hexagonal Ti$_5$Ga$_4$ [P6$_3$/mcm, No. 193] by PET-MAD-S 1.6 (machine-learned potential) -> cell volume per atom 15.9 Å^3/atom; vs observed: volume = 16.21 Å³/atom (diffraction)
orthorhombic germanium monosulfide (GeS) [Cmcm, No. 63] by LDA -> hole effective mass m$_h$* harmonically averaged over directions 0.124 m_e; vs observed: GeS (orthorhombic layered, Pnma): hole mass = 1.59 m_e (along b, 77 K, ARPES)
In3AlP2As2 [Pmm2] by LAK -> calculated E$_g$^dir 1.241 eV
tetragonal Ba$_3$Si$_4$ [P4$_2$/mnm, No. 136], under biaxial strain of -0.75% in the (110) plane by PBEsol -> strain energy 0.781 meV per atom, average in-plane stress (σ$_{xx}$ + σ$_{yy}$)/2 (tensile > 0) -0.520 GPa